Calculated properties

## La2GaN3 (C2/c), Zn at the Ga position, 1/4 substitution
DFT-HSE06 results
remark: doubtful: a hybrid seldom loses a moment, so this one has probably kept a false state from its start
theoretical widest band gap in the vicinity of the Fermi level: 2.338 eV
theoretical electronic gap between occupied and empty levels: 0.000 eV
M_tot per cell: 0.000 μ_B
largest single-site spin moment (m_max): 0.000 μ_B

## calcium pyrotantalate (Fd-3m)
AK13 results
theoretical widest band gap in the vicinity of the Fermi level: 2.561 eV
theoretical electronic gap between occupied and empty levels: 2.561 eV

## β-aluminum titanate (Cmcm), Sb at the Ti position, 1/6 substitution
DD-RSH-CAM results
theoretical widest band gap in the vicinity of the Fermi level: 4.288 eV
theoretical electronic gap between occupied and empty levels: 2.200 eV
M_tot per cell: 1 μ_B
largest single-site spin moment (m_max): 0.186 μ_B

## LiAgAl2S4 (I-4), Sb at the S position, 1/16 substitution
DFT-HSE06 results
theoretical widest band gap in the vicinity of the Fermi level: 1.400 eV
theoretical electronic gap between occupied and empty levels: 0.957 eV
M_tot per cell: 1 μ_B
largest single-site spin moment (m_max): 0.299 μ_B

## Sr2MnSi2O7 (P-421m), neutral Mn vacancy, supercell of 48 atoms
DFT-PBEsol results
remark: doubtful
theoretical widest band gap in the vicinity of the Fermi level: 1.030 eV

## LaLuCu2O2Se2 (P4mm), Cl at the O position, 1/8 substitution
DFT-PBEsol results
theoretical widest band gap in the vicinity of the Fermi level: 0.897 eV
theoretical electronic gap between occupied and empty levels: 0.000 eV

## In6GaP4As3 (Cm), neutral As-on-In antisite (site 5 of 6), 42-atom cell
DFT-HSE06 results
theoretical widest band gap in the vicinity of the Fermi level: 0.307 eV
theoretical electronic gap between occupied and empty levels: 0.307 eV
M_tot per cell: 0.000 μ_B
largest single-site spin moment (m_max): 0.000 μ_B

## Na2AgPO4 (I-42m)
DFT-HSE06 results
theoretical widest band gap in the vicinity of the Fermi level: 3.392 eV
theoretical electronic gap between occupied and empty levels: 3.392 eV

## ScIn2AlN4 (Amm2), Cd at the Sc position, 1/4 substitution
r2SCAN+D3(BJ) results
theoretical widest band gap in the vicinity of the Fermi level: 1.061 eV
theoretical electronic gap between occupied and empty levels: 0.244 eV

## Tl2SeBr6 (I4/m), neutral antisite Se on the Br sublattice (site 1 of 2), supercell of 36 atoms
DSH results
remark: doubtful
theoretical widest band gap in the vicinity of the Fermi level: 1.820 eV

## Ba2Mn2As2O (C2/m)
DD-r2SCANH results
theoretical widest band gap in the vicinity of the Fermi level: 1.609 eV
theoretical electronic gap between occupied and empty levels: 1.609 eV
largest single-site spin moment (m_max): 3.939 μ_B

## GaAlAsSb (Cm), Mg at the Ga position (site 1 of 3), 1/9 substitution
DFT-PBEsol results
theoretical widest band gap in the vicinity of the Fermi level: 0.524 eV
theoretical electronic gap between occupied and empty levels: 0.000 eV

## In4PAsSb2 (I-42m)
HSEsol results
theoretical widest band gap in the vicinity of the Fermi level: 0.211 eV
theoretical electronic gap between occupied and empty levels: 0.211 eV

## cubic inverse perovskite Ca3GeO
DFT-HSE06 results
theoretical widest band gap in the vicinity of the Fermi level: 0.517 eV
theoretical electronic gap between occupied and empty levels: 0.517 eV
measured: Ca3GeO (Imma): optical gap 0.8 eV (from a Tauc plot for a direct gap, at room temperature, by diffuse reflectance, on a pressed powder)

## Cu2InAlTe4 (I-4)
DSH results
theoretical widest band gap in the vicinity of the Fermi level: 1.819 eV
theoretical electronic gap between occupied and empty levels: 1.819 eV

## tetragonal barium titanate
r2SCAN+rVV10 results
theoretical widest band gap in the vicinity of the Fermi level: 2.232 eV
theoretical electronic gap between occupied and empty levels: 2.232 eV
measured: band gap 3.4 eV (bulk)